hexagonal Gd2O2S in P-3m1, +0.75% biaxial strain in the (11-20) plane; GGA-PBEsol; maximum site-projected spin moment 6.778 Bohr magnetons; E_strained − E_unstrained 1.065 meV per atom; mean in-plane stress (negative in compression) 1.532 GPa; vs measured: unstrained Gd2O2S (P-3m1): ordered moment = 6.78 μB (powder, for Gd, 1.8 K, magnetisation plateau above 12 T)